Calculated properties

Calculations on NiPtBi3 [P2_1/m] with PET-OMAD-S (machine-learned potential) yield an average volume per atom of 22.9 A^3/atom.

With PBEsol+DMFT, we obtain for Rb3NiH6 [Fm-3m] a largest persistent d-electron local moment in the paramagnet of 0.143 μB, a max. d-shell μ_inst of 1.015 μB and a mass enhancement m*/m of 1.120.

Calculations on LiSr2AgP2 [P-6m2] with SOGGA11 yield a computed lowest direct band-gap energy E_dir of 0.554 eV.

With HSE06, we obtain for TlSiP [R3m] an average volume per atom of 24.5 A^3/atom.

Calculations on VWB4 [Pmmm] with HSE06 yield a θ_D^el of 769.9 K.

Calculations on CuIr7 [Fm-3m] (biaxial ε_∥ = -2%, (001) plane) with HSE06 yield an average volume per atom of 13.5 A^3/atom.

Calculations on D03 Fe3Ge with PBEsol yield an elastic modulus C12 of 199.3 GPa, an elastic modulus C44 of 145.8 GPa, a highest spin magnetic moment among all atomic sites of 2.521 μB, a Poisson's ratio (Voigt–Reuss–Hill average) of 0.335, a longitudinal acoustic velocity (polycrystalline average) of 6.103 km/s and a polycrystalline transverse sound velocity of 3.041 km/s. Experiment gives Fe3Ge (Pm-3m) an ordered moment of 2.2 μB (for Fe, by magnetisation measurements).

Calculations on Al4S4TeSe [Cm] with LDA yield a computed lowest direct band-gap energy E_dir of 1.161 eV.

Calculations on Cr6AlSi [P4/mmm] with PBEsol (remark: doubtful) yield a bulk modulus B of 179 GPa.

Calculations on Pb7S6Te [R-3m] with PBEsol yield a formation energy per atom of -0.53 eV per atom.

With v2-sregTM, we obtain for Mn6Co7 [R-3m] (at a pressure of 4 GPa) (remark: doubtful) a magnetic moment per atom of 1.51 Bohr magnetons per atom.

Calculations on VS2 [Pa-3] (parallel magnetic moments) with PBEsol yield a length of lattice vector a of 5.787 angstrom, a ρ of 3.943 g/cc and an average nearest-neighbor distance ⟨d_NN⟩ of 2.258 angstrom.

With SevenNet-l3i5 (machine-learned potential), we obtain for RbSnTe2 [I4/mcm] an average volume per atom of 37.8 A^3/atom.

Calculations on FeCoSi [Pnma] (-1.2% biaxial strain in the (010) plane) with PBEsol yield a length of lattice vector a of 4.742 angstrom, a lattice parameter c of 6.950 angstrom, a ρ of 7.771 g/cc, an average nearest-neighbor distance ⟨d_NN⟩ of 2.288 angstrom, a shortest Co–neighbor distance in the first coordination shell of 2.276 angstrom and a distance from cobalt to the furthest atom in its first coordination sphere of 2.635 angstrom. Measurements on FeCoSi (Pnma) find a = 4.942, b = 3.776, c = 7.172 Å (powder, Guinier X-ray diffraction, on the paper's own axes).

Calculations on GaAl2B2As5 [R3m] with r²SCAN yield a computed bandgap of 0.62 eV.

Calculations on Hf3SiO [Cmcm] with MACE-MPA-0 (machine-learned potential) yield a lowest optical phonon frequency at Γ (imaginary shown as negative) of 68.58 1/cm.